DFT results

KNaSmTaO5 (P4/nmm) / r²SCAN / incompressibility 86 GPa
Ti2NbPd intermetallic (P4/mmm) / r2SCAN+rVV10 / width of the spectral range with hyperbolic behavior 0.00 eV / chroma in the L*a*b* color space 10 / CIE L* 82.6 / CIELAB red–green component -1 / color coordinate b* 10 / smallest eigenvalue of the plasma frequency tensor 4.01 eV
HgTeSe2 (C2/m) / r2SCAN+rVV10 / magnetic moment 0.00 Bohr magnetons per atom
bismuth telluride Bi8Te3 (R-3m) / Boltzmann equation in r2SCAN+D4 / fractional contribution of intermode tunnelling to κ_ph at T = 300 K from the phonon Boltzmann equation in r2SCAN 7.98 % / mean relative phonon linewidth at 300 K (dispersion-corrected r2SCAN) 1.5 %
rubidium sodium niobium oxide RbNa2NbO4 (I-42m) / PBEsol, with HSE06's band energies / electron mobility weighted by the density-of-states effective mass to the power 3/2 11 cm2/V·s / μ_e ∥ c in a uniaxial crystal 17 cm2/V·s / valley factor for n-type carriers 1.0
chalcopyrite MgSnP2 / r2SCAN+rVV10 / magnetic moment 0.00 Bohr magnetons per atom
Li2BaPt intermetallic (R3m) / r²SCAN / calculated band-gap energy 0.00 eV
titanium niobium oxide TiNb3O6 (R-3) / r²SCAN / density 5.37 g/cm3 / energy above the convex hull of competing phases -53 meV atom⁻¹ / E_coh 6.89 eV per atom
Au4In3Pb3 intermetallic (P3m1) / the Boltzmann equation for a metal (on r2SCAN's electron-phonon coupling, with PBEsol's spin-orbit correction) / electron mean free path λ at 300 K (r2SCAN, with any SOC correction) 6.4 nm / r2SCAN electron-phonon resistivity at 300 K, SOC-corrected where applicable 30.55 μΩ-cm / r2SCAN square-wire resistivity ρ (w = 8 nm, T = 300 K, any SOC correction included) 45.2 μΩ-cm / electron Drude lifetime τ_D at T = 300 K from r2SCAN, with spin–orbit correction if any 7.3 fs / resistivity anisotropy ρ_max/ρ_min 1.55 / smallest principal value of the phonon-limited resistivity tensor at 300 K 26.93 μΩ-cm
ordered In0.5Al0.5Sb (P-4m2) / r²SCAN / optical dielectric constant 11.98
lithium niobium boride LiNbB4 (P6/mmm) / r²SCAN / magnetic moment 0.00 Bohr magnetons per atom
bismuth indium sulfide BiInS2 (P21/m) / r²SCAN / average volume per atom 27.0 A^3/atom
silicon diselenide (P42/nmc), temperature: 300, carriers: holes, doping: 19 / strained cells' stresses (r2SCAN+rVV10) / P-wave modulus (AMSET input) 56 GPa
Mn4Al11 (P-1), (012) surface / r²SCAN / work function φ 4.22 eV
Nb2Te2Se (C2/m) / r²SCAN / shear modulus G 38 GPa / Young's modulus (Y) 91 GPa
Cu2SiTe3 (Cc) / AMSET (on r2SCAN's bands) / μ_e in the photodiode 415.2 cm2/V·s / hole mobility in the photodiode 783.9 cm2/V·s
magnesium arsenide MgAs2 (I4122) / DD-r2SCANH with spin-orbit coupling / calculated band-gap energy 1.62 eV
scandium cobalt germanide ScCo3Ge2 (P63/mmc), ISPIN = 1 / r²SCAN / heat of formation -0.31 eV per atom
spinel cobalt chromite / HSE06 / ω_max(Γ) in HSE06 without LO-TO splitting 700 cm-1 / IR intensity of the strongest mode (HSE06) 3299 km/mol per formula unit / total IR intensity per unit volume (HSE06) 67.48 km/mol per Å³ / relative contribution of the most intense peak to the total infrared intensity at the HSE06 level 68 % / position of the strongest IR peak (HSE06) 478 cm-1 [expt.: highest zone-centre phonon = 688 cm⁻¹ (at 300 K, by Raman spectroscopy)]
hafnium zirconium oxide Hf2ZrO (P63/mmc) / r²SCAN / incompressibility 144 GPa
Ta5W2 (I4/mmm), (110) surface / r²SCAN / work function φ 4.82 eV
AgCuHgGeS4 (I-4) / r2SCAN+rVV10 / incompressibility 71 GPa
Ag2HgSiS4 (I-42m), (001) surface / r²SCAN (remark: may be polar) / surface formation energy 1.06 J/m^2
BaCu2GeSe4 (P3121) / a fit to the RPA's screening (on r2SCAN's bands) / screening parameter μ 1.20 Å⁻¹